{"compound": "(C4H6O2)(Br2)", "space_group": "P-1", "system": "gap: HSE06, wavelength: 589, thickness: 500", "method": "r²SCAN+D4 with independent particles and HSE06's gap", "ε∞ (IPA)": 3.39}
{"compound": "rhombohedral Ga2Ni4FeMn", "space_group": "#166", "method": "DFT-r2SCAN", "volume per atom [Å^3/atom]": 11.8}
{"compound": "monoclinic U2O3Cl4", "space_group": "#12", "method": "r²SCAN+rVV10", "mass per unit volume [g/cc]": 4.71, "signed distance to the hull of all other phases (positive above) [meV per atom]": 30, "cohesive energy Ec [eV per atom]": 5.56}
{"compound": "orthorhombic GaNi2Sc", "space_group": "#62", "method": "DFT-PBE", "ΔHf [eV per atom]": -0.51}
{"compound": "cubic ZrCs2F6", "space_group": "#225", "method": "DFT-PBE", "magnetic moment per atom [μB per atom]": 0.00}
{"compound": "monoclinic LuK3I6", "space_group": "#5", "method": "r²SCAN+rVV10", "mass per unit volume [g/cc]": 3.90, "cohesive energy Ec [eV per atom]": 3.19}
{"compound": "OsP4", "space_group": "C2221", "expt.": "OsP4 (h, triclinic, P-1): band gap = 0.6 eV (powder, 450 to 500 K, thermal gap, twice the resistivity activation energy, resistivity vs temperature)", "method": "DFT-HSE06", "computed direct band gap [eV]": 1.78}
{"compound": "orthorhombic LiGe4P3", "space_group": "#38", "method": "DFT-r2SCAN", "mass per unit volume [g/cc]": 3.88, "cohesive energy Ec [eV per atom]": 3.55, "electronic DOS g(EF) [per eV per atom]": 0.01}
{"compound": "monoclinic CoF3", "space_group": "#15", "expt.": "CoF3 (R-3c): volume = 12.09 Å³/atom (diffraction)", "method": "r²SCANh", "volume per atom [Å^3/atom]": 12.0}
{"compound": "hexagonal AlPdLu", "space_group": "#189", "method": "DFT-PBE", "ΔHf [eV per atom]": -0.86}
{"compound": "cubic MnBa2F6", "space_group": "#225", "method": "DFT-PBE", "volume per atom [Å^3/atom]": 16.1}
{"compound": "triclinic TaHf2LuO8", "space_group": "#1", "system": "no spin", "method": "r²SCANh", "volume per atom [Å^3/atom]": 11.1}
{"compound": "monoclinic Fe2Zn2Ba4O9", "space_group": "#5", "method": "DFT-r2SCAN", "volume per atom [Å^3/atom]": 15.6}
{"compound": "orthorhombic RuBeLiO4", "space_group": "#62", "method": "DFT-r2SCAN", "highest magnetic moment on any atom [μ_B]": 1.38, "saturation magnetic polarisation Js [T]": 0.00, "energy gain of the FM state over the most stable alternative spin configuration [meV per magnetic atom]": -106.1}
{"compound": "tetragonal CuNa2Cl2F2", "space_group": "#139", "method": "r²SCAN+rVV10", "remark": "the magnetic order is undecided", "magnetic moment per atom [μB per atom]": 0.14}
{"compound": "γ-Fe2SiO4", "space_group": "#227", "expt.": "Fe2SiO4 (olivine, Pnma): ordered moment = 3.9 μB (for Fe, Fe II site, neutron diffraction)", "method": "PBE+U", "highest magnetic moment on any atom [μ_B]": 3.46, "saturation magnetic polarisation Js [T]": 0.00, "energy gain of the FM state over the most stable alternative spin configuration [meV per magnetic atom]": -17}
{"compound": "orthorhombic CdK2O2", "space_group": "#60", "method": "DFT-PBE", "computed band gap Eg [eV]": 1.38}
{"compound": "MnCo4Al", "space_group": "Cmmm", "method": "DFT-r2SCAN", "ΔHf [eV per atom]": -0.24}
{"compound": "orthorhombic NiTaB", "space_group": "#62", "method": "DFT-PBEsol", "PBEsol (∂P/∂T)_V at 300 K [MPa/K]": 5.40}
{"compound": "chalcopyrite CdSnP2", "space_group": "I-42d", "expt.": "density = 4.853 g/cm³ (chalcopyrite, X-ray)", "method": "DFT-r2SCAN", "mass per unit volume [g/cc]": 4.77, "signed distance to the hull of all other phases (positive above) [meV per atom]": -26, "cohesive energy Ec [eV per atom]": 2.95}
{"compound": "monoclinic TiThSiO6", "space_group": "#8", "method": "DFT-r2SCAN", "volume per atom [Å^3/atom]": 12.0}
{"compound": "NiV2O6", "space_group": "C2/m", "method": "r²SCAN+U", "mass per unit volume [g/cc]": 4.29}
{"compound": "monoclinic Fe2Ba3O7", "space_group": "#11", "method": "r²SCAN+U", "highest magnetic moment on any atom [μ_B]": 3.40, "saturation magnetic polarisation Js [T]": 0.00, "energy gain of the FM state over the most stable alternative spin configuration [meV per magnetic atom]": -9}
{"compound": "perovskite VMnO3", "space_group": "#62", "system": "double counting: following, kelvin: 600", "method": "PBEsol+DMFT at 600 K", "magnetic-ion PDOS normalized to the total DOS at the poorer DMFT gap edge (0 when the gap is absent or determined by a wide band) [%]": 0.0}
{"compound": "tetragonal CoFeAs", "space_group": "#129", "method": "DFT-r2SCAN", "mass per unit volume [g/cc]": 7.74, "signed distance to the hull of all other phases (positive above) [meV per atom]": 170, "cohesive energy Ec [eV per atom]": 4.15, "electronic DOS g(EF) [per eV per atom]": 0.42}
{"compound": "cubic SnRb2I6", "space_group": "#225", "method": "HSEsol", "computed direct band gap [eV]": 0.79, "mass per unit volume [g/cc]": 4.58, "signed distance to the hull of all other phases (positive above) [meV per atom]": 8}
{"compound": "rhombohedral Sn2Au7Rb4", "space_group": "#166", "method": "DFT-r2SCAN", "ΔHf [eV per atom]": -0.39}
{"compound": "monoclinic CrGaCl3", "space_group": "#9", "method": "r²SCAN+U", "highest magnetic moment on any atom [μ_B]": 3.47, "saturation magnetic polarisation Js [T]": 0.38, "energy gain of the FM state over the most stable alternative spin configuration [meV per magnetic atom]": 5.8}
{"compound": "monoclinic Be3MgSi4N8", "space_group": "#4", "method": "DFT-r2SCAN", "ΔHf [eV per atom]": -1.36}
{"compound": "tetragonal Rh4CrMn3Te4", "space_group": "#115", "method": "DFT-r2SCAN", "highest magnetic moment on any atom [μ_B]": 4.08, "saturation magnetic polarisation Js [T]": 0.78, "absolute DOS spin polarization at EF [%]": 71, "energy gain of the FM state over the most stable alternative spin configuration [meV per magnetic atom]": 29.3}
{"compound": "rhombohedral NaCsO", "space_group": "#166", "method": "r²SCAN+rVV10", "computed direct band gap [eV]": 2.15}
{"compound": "trigonal Mn2La9I8", "space_group": "#164", "method": "DFT-PBE", "highest magnetic moment on any atom [μ_B]": 1.32, "saturation magnetic polarisation Js [T]": 0.00, "absolute DOS spin polarization at EF [%]": 0.0, "energy gain of the FM state over the most stable alternative spin configuration [meV per magnetic atom]": -14}